r²SCAN predicts that Al10 Ga3 O17 (space group C2/m) has a calculated VBM–CBM gap of 0.00 eV.
r2SCAN+rVV10 gives O1 Pt1 Sn1 (space group R32) a calculated VBM–CBM gap of 0.73 eV.
G0W0 with spin-orbit coupling gives indium monoselenide (InSe) (space group I4/m) a calculated VBM–CBM gap of 2.29 eV. Measurements on InSe (phase not stated) find a band gap of 1.25 eV.
r²SCAN gives Cu6 Mg1 O8 (space group Fm-3m) a calculated VBM–CBM gap of 0.00 eV.
HSE gives BeCN2 (space group R-3m) a calculated VBM–CBM gap of 4.80 eV.
GW (G₀W₀@r2SCAN) gives boron phosphate (BPO4) (space group C222_1) a calculated VBM–CBM gap of 10.73 eV.
HSE predicts that cupric phosphate (Cu3(PO4)2) (space group P-1) has a calculated VBM–CBM gap of 3.75 eV.
r2SCAN+rVV10 gives N2 O1 Sr4 (space group Cmc2_1) a calculated VBM–CBM gap of 0.99 eV.
HSE predicts that Li2HfTeO6 (space group R3) has a calculated VBM–CBM gap of 5.06 eV. Experiment gives it a band gap of 3.98 eV (powder).
r²SCAN gives WB6 (space group P63/mmc) a calculated VBM–CBM gap of 0.00 eV.
r²SCAN predicts that Al34 Fe16 Re1 (space group I4/m) has a calculated VBM–CBM gap of 0.00 eV.
r²SCAN gives MgHgZn2S4 (space group I-4) a calculated VBM–CBM gap of 1.97 eV.
HSE predicts that Na2 O6 Os1 Sn1 (space group P-1) has a calculated VBM–CBM gap of 2.03 eV.
r²SCAN predicts that Co3 Mn1 Si2 V2 (space group Pn-3m) has a calculated VBM–CBM gap of 0.00 eV.
r2SCAN+rVV10 gives MnVSe3F (space group P1) a calculated VBM–CBM gap of 0.00 eV.
r²SCAN gives Hf3 Mn2 Mo1 N3 (space group P4/nmm) a calculated VBM–CBM gap of 0.00 eV.
HSE predicts that strontium dicarbide (SrC2) (space group C2/m) has a calculated VBM–CBM gap of 1.07 eV.
HSE predicts that HP-bismuth trioxide (space group P31c) has a calculated VBM–CBM gap of 2.46 eV. In the lab, Bi2O3 (phase not stated) shows a band gap of 2.8 eV (n-type electrode).
r²SCAN predicts that N4 Na1 Ta1 W1 (space group Pnma) has a calculated VBM–CBM gap of 1.52 eV.
r²SCAN gives Nb2FeCo (space group C2/m) a calculated VBM–CBM gap of 0.00 eV.
GW (G₀W₀@r2SCAN) gives aluminum nitride (AlN) (space group Fm-3m) a calculated VBM–CBM gap of 6.89 eV. Experimentally, AlN (P63mc) has a band gap of 6.28 eV.
r2SCANh gives Cu1 Dy3 S7 Si1 (space group P6_3) (remark: 4f levels left out) a calculated VBM–CBM gap of 2.67 eV.
HSE06 with spin-orbit coupling gives Na3 Pb1 S1 (space group R-3m) a calculated VBM–CBM gap of 0.51 eV.
r2SCAN+U gives AlMo5O9 (space group P2/c) a calculated VBM–CBM gap of 3.19 eV.
rev-vdW-DF2 gives TiSnSe3 (space group Pnma) a calculated VBM–CBM gap of 0.00 eV.
r2SCAN+U+rVV10 gives F7 Ta1 Ti1 (space group I4/mmm) a calculated VBM–CBM gap of 1.44 eV.
r²SCAN predicts that BaSc2Sn3 (space group P-3m1) has a calculated VBM–CBM gap of 0.00 eV.
r²SCAN gives Hf1 O6 Pd2 (space group Pmn2_1) a calculated VBM–CBM gap of 0.82 eV.
r²SCAN predicts that Ba3 N4 Ti1 Zn1 (space group P-1) (non-spin-polarized) has a calculated VBM–CBM gap of 1.68 eV.
HSE predicts that RbTlGe2Te3 (space group P213) has a calculated VBM–CBM gap of 1.72 eV.
HSE gives Na2Si2O5·10H2O (space group C2) a calculated VBM–CBM gap of 6.44 eV.
r2SCAN+rVV10 predicts that MoTe (space group P-1) has a calculated VBM–CBM gap of 0.00 eV.